{"compound": "orthorhombic Sc₃Ni", "space_group": "#63", "method": "r2SCAN meta-GGA", "a [Å]": 3.327, "unit-cell edge length b [Å]": 11.18, "lattice parameter c [Å]": 8.964, "mass per unit volume [g/cc]": 3.856, "average nearest-neighbour interatomic distance [Å]": 2.602}
{"compound": "TiRu6Si5", "space_group": "Cmmm", "system": "-1% uniaxial strain along [010]", "method": "r2SCAN meta-GGA", "a [Å]": 4.167, "unit-cell edge length b [Å]": 12.34, "lattice parameter c [Å]": 5.876, "mass per unit volume [g/cc]": 8.735, "average nearest-neighbour interatomic distance [Å]": 2.505, "minimum distance from Ru to its nearest neighbors [Å]": 2.485}
{"compound": "tetragonal ScInGa₂N₄", "space_group": "#123", "method": "r2SCAN meta-GGA", "a [Å]": 4.446, "lattice parameter c [Å]": 4.426, "mass per unit volume [g/cc]": 6.743, "average nearest-neighbour interatomic distance [Å]": 2.213}
{"compound": "trigonal Ca₂TeF₂", "space_group": "#164", "system": "biaxial ε_∥ = -1.5%, (112̄0) plane", "method": "HSE06 hybrid DFT", "a [Å]": 4.146, "lattice parameter c [Å]": 6.874, "mass per unit volume [g/cc]": 3.928, "average nearest-neighbour interatomic distance [Å]": 2.419, "minimum distance from F to its nearest neighbors [Å]": 2.253, "longest F bond length in the first coordination shell [Å]": 2.558}
{"compound": "trigonal Hf₄SnS₉Se", "space_group": "#156", "method": "HSE06+D3", "a [Å]": 3.635, "lattice parameter c [Å]": 30.36, "mass per unit volume [g/cc]": 5.739, "average nearest-neighbour interatomic distance [Å]": 2.546, "minimum distance from Se to its nearest neighbors [Å]": 2.650, "longest Se bond length in the first coordination shell [Å]": 2.650}
{"compound": "hexagonal WC", "space_group": "P-6m2", "system": "-0.75% biaxial strain in the (11-20) plane", "method": "r2SCAN meta-GGA", "a [Å]": 2.899, "lattice parameter c [Å]": 2.815, "mass per unit volume [g/cc]": 15.77, "average nearest-neighbour interatomic distance [Å]": 2.186, "minimum distance from W to its nearest neighbors [Å]": 2.186, "longest W bond length in the first coordination shell [Å]": 2.193, "measured": "unstrained WC (WC type, P-6m2): a = 2.9, c = 2.828 Å; unstrained WC (hexagonal, P-6m2): density 15.77 g/cm³ (theoretical)"}
{"compound": "C2H4P4", "space_group": "Cc", "system": "at 1.5 GPa", "method": "HSE06+D3", "a [Å]": 5.709, "unit-cell edge length b [Å]": 13.96, "lattice parameter c [Å]": 7.505, "mass per unit volume [g/cc]": 1.701, "average nearest-neighbour interatomic distance [Å]": 1.452, "minimum distance from P to its nearest neighbors [Å]": 1.405}
{"compound": "trigonal AlSiO₃", "space_group": "#162", "system": "uniaxially strained by +1% along [11̄00]", "method": "HSE06 hybrid DFT", "a [Å]": 4.741, "lattice parameter c [Å]": 5.578, "mass per unit volume [g/cc]": 3.173, "average nearest-neighbour interatomic distance [Å]": 1.706, "minimum distance from Si to its nearest neighbors [Å]": 1.659, "longest Si bond length in the first coordination shell [Å]": 1.662}
{"compound": "cubic HfPtNi₄", "space_group": "#216", "method": "DFT (PBEsol)", "a [Å]": 6.669, "mass per unit volume [g/cc]": 13.62, "average nearest-neighbour interatomic distance [Å]": 2.484}
{"compound": "orthorhombic Na₂NiO₂", "space_group": "#71", "system": "biaxial ε_∥ = -1.5%, (100) plane", "method": "r2SCAN meta-GGA", "a [Å]": 2.844, "unit-cell edge length b [Å]": 4.465, "lattice parameter c [Å]": 9.298, "mass per unit volume [g/cc]": 3.844, "average nearest-neighbour interatomic distance [Å]": 2.037, "minimum distance from Na to its nearest neighbors [Å]": 2.270}
{"compound": "Cd3Zn2STe4", "space_group": "Cm", "system": "at 3 GPa", "method": "HSE06 hybrid DFT", "a [Å]": 14.38, "unit-cell edge length b [Å]": 4.334, "lattice parameter c [Å]": 10.62, "mass per unit volume [g/cc]": 5.822, "average nearest-neighbour interatomic distance [Å]": 2.569, "minimum distance from Te to its nearest neighbors [Å]": 2.612}
{"compound": "monoclinic BaTiS₄", "space_group": "#15", "system": "biaxial ε_∥ = -2%, (100) plane", "method": "r2SCAN meta-GGA", "a [Å]": 7.143, "unit-cell edge length b [Å]": 16.48, "lattice parameter c [Å]": 5.585, "mass per unit volume [g/cc]": 3.183, "average nearest-neighbour interatomic distance [Å]": 2.325, "minimum distance from S to its nearest neighbors [Å]": 2.061}
{"compound": "trigonal MnNi₃Ga₂", "space_group": "#164", "system": "parallel spin configuration", "method": "DFT (PBEsol)", "a [Å]": 4.038, "lattice parameter c [Å]": 4.990, "mass per unit volume [g/cc]": 8.728, "average nearest-neighbour interatomic distance [Å]": 2.446}
{"compound": "tetragonal Zr₂MnZn", "space_group": "#123", "system": "7.5 GPa", "method": "DFT (PBEsol)", "a [Å]": 4.437, "lattice parameter c [Å]": 3.220, "mass per unit volume [g/cc]": 7.933, "average nearest-neighbour interatomic distance [Å]": 2.741}
{"compound": "tetragonal Eu₂Rh₂Al₈SiGe₃", "space_group": "#107", "system": "4 GPa", "method": "DFT (PBEsol)", "a [Å]": 5.823, "lattice parameter c [Å]": 16.38, "mass per unit volume [g/cc]": 5.810, "average nearest-neighbour interatomic distance [Å]": 2.529, "minimum distance from Si to its nearest neighbors [Å]": 2.347, "longest Si bond length in the first coordination shell [Å]": 2.547}
{"compound": "tetragonal ruthenium dioxide", "space_group": "#136", "system": "biaxial ε_∥ = -3%, (001) plane", "method": "r2SCAN meta-GGA", "a [Å]": 4.349, "lattice parameter c [Å]": 3.179, "mass per unit volume [g/cc]": 7.349, "average nearest-neighbour interatomic distance [Å]": 1.897, "minimum distance from O to its nearest neighbors [Å]": 1.897, "longest O bond length in the first coordination shell [Å]": 1.979, "measured": "unstrained RuO2 (P42/mnm): a = 4.497, c = 3.105 Å (diffraction); unstrained RuO2 (tetragonal, P42/mnm): density 6.97 g/cm³ (relative density)"}
{"compound": "triclinic AlAsSSe₃", "space_group": "#1", "system": "uniaxially strained by +1.6% along [010]", "method": "HSE06 hybrid DFT", "a [Å]": 5.942, "unit-cell edge length b [Å]": 6.115, "lattice parameter c [Å]": 6.214, "mass per unit volume [g/cc]": 3.682, "average nearest-neighbour interatomic distance [Å]": 2.273, "minimum distance from As to its nearest neighbors [Å]": 2.189}
{"compound": "triclinic C₃H₃N₇O₃", "space_group": "#2", "method": "r2SCAN+D3(BJ)", "a [Å]": 5.101, "unit-cell edge length b [Å]": 7.635, "lattice parameter c [Å]": 9.288, "mass per unit volume [g/cc]": 1.802, "average nearest-neighbour interatomic distance [Å]": 1.195}
{"compound": "orthorhombic TaW₃S₄Se₄", "space_group": "#44", "system": "biaxial ε_∥ = -1.6%, (010) plane", "method": "r2SCAN+D3(BJ)", "a [Å]": 3.221, "unit-cell edge length b [Å]": 25.56, "lattice parameter c [Å]": 5.573, "mass per unit volume [g/cc]": 8.518, "average nearest-neighbour interatomic distance [Å]": 2.446, "minimum distance from S to its nearest neighbors [Å]": 2.397}
{"compound": "hexagonal Nb₃GaC₂", "space_group": "#194", "method": "r2SCAN meta-GGA", "a [Å]": 3.122, "lattice parameter c [Å]": 18.96, "mass per unit volume [g/cc]": 7.725, "average nearest-neighbour interatomic distance [Å]": 2.302}
{"compound": "cubic NbRu₂Zn", "space_group": "#225", "method": "DFT (PBEsol)", "a [Å]": 6.113, "mass per unit volume [g/cc]": 10.48, "average nearest-neighbour interatomic distance [Å]": 2.647}
{"compound": "thortveitite (scandium disilicate)", "system": "2.5 GPa", "method": "HSE06 hybrid DFT", "a [Å]": 6.478, "unit-cell edge length b [Å]": 8.474, "lattice parameter c [Å]": 4.670, "mass per unit volume [g/cc]": 3.426, "average nearest-neighbour interatomic distance [Å]": 1.703, "minimum distance from Si to its nearest neighbors [Å]": 1.606, "measured": "Sc2Si2O7 (C2/m): a = 6.503, b = 8.498, c = 4.682 Å (structure refinement, on the paper's own axes); Sc2Si2O7 (C2/m) at ambient pressure: density 3.39 g/cm³"}
{"compound": "C14H14N4O6", "space_group": "P-1", "system": "at 3 GPa", "method": "r2SCAN+D3(BJ)", "a [Å]": 3.390, "unit-cell edge length b [Å]": 7.251, "lattice parameter c [Å]": 12.18, "mass per unit volume [g/cc]": 1.882, "average nearest-neighbour interatomic distance [Å]": 1.131, "minimum distance from H to its nearest neighbors [Å]": 1.017, "measured": "C14H14N4O6 (P-1): a = 3.671, b = 7.603, c = 12.478 Å (single crystal, 100 K, single-crystal X-ray diffraction, on the paper's own axes)"}
{"compound": "GaAlPAs", "space_group": "Pmm2", "system": "at 1.5 GPa", "method": "DFT (PBEsol)", "a [Å]": 3.908, "unit-cell edge length b [Å]": 3.911, "lattice parameter c [Å]": 5.526, "mass per unit volume [g/cc]": 3.983, "average nearest-neighbour interatomic distance [Å]": 2.379, "minimum distance from Ga to its nearest neighbors [Å]": 2.365}